With HSE06@PBE, we obtain for SiGe5N8 (R-3m) (+2.25% shear strain between [11-20] and [1-100]) a calculated smallest direct gap of 3.231 eV. With DFT (r2SCAN), we obtain for MgZnO2 (Pmc21) (-1.6% uniaxial strain along [100]) a calculated smallest direct gap of 2.622 eV. When MgZnO2 (alloy, P63mc) is measured, the band gap is 4.5 eV (film).